Within PBEsol, GaAlAs2 (F-43m, no. 216) is found to have a calculated density of 4.450 g cm⁻³, a mean NN distance of 2.461 Å and a unit-cell parameter a of 11.38 Å.

Within HSE06@PBE, a two-dimensional (2D) nanosheet of zinc chloride (ZnCl2) (biaxial in-plane strain ε = +2%) is found to have a valence band maximum below the vacuum level of 9.03 eV.

Within r2SCAN, tin disulfide (SnS2) (Fd-3m, no. 227) (uniaxial strain ∥ [110]: +1%) is found to have an average volume per atom of 23.8 Å3/atom.

Ba2HfZrO6 (P4/mmm) was studied in PBE, where its ΔHf equals -3.42 eV/atom.

Within r2SCAN, Al3As2Sb (P3m1, no. 156) is found to have a CBM effective mass of 0.34 m0.

Measurements on unstrained Fe1.5Co1.5Si (alloy, Fm-3m) find a saturation moment per atom of 1.405 μB (1.8 K, SQUID magnetometry). Within LDA, Fe3Co3Si2 (R3m, no. 160) (-4.5% biaxial strain parallel to (0001)) is found to have a magnetization M of 1.29 Bohr magnetons per atom.

Pb2HfTiO6 (P4mm, no. 99) (-0.8% biaxial strain parallel to (110)) was studied in PBEsol, where its reciprocal of the direction-averaged inverse hole effective mass equals 0.502 m0, its ΔE vs. the undeformed cell equals 1.495 meV atom⁻¹ and its mean biaxial stress (tension positive) equals -1.985 GPa.

Within PBEsol, Sn2Zr2CGe3 (R3m, no. 160) is found to have an average volume per atom of 24.2 Å3/atom.

Within SevenNet-0+D3(BJ) (machine-learned potential), ScSb3Se3Te3 (R3m, no. 160) is found to have a compression modulus of 41 GPa.

Within PBEsol, CaAl2ZrO6 (R32, no. 155) is found to have an average volume per atom of 9.8 Å3/atom.

Within optB88-vdW, Hf2ZrSe5Te (Cm, no. 8) (-1.5% biaxial strain parallel to (100)) is found to have an average volume per atom of 26.4 Å3/atom.

Within LDA, AuCuPtSn (F-43m, no. 216) is found to have a theoretical E_gap of 0.00 eV.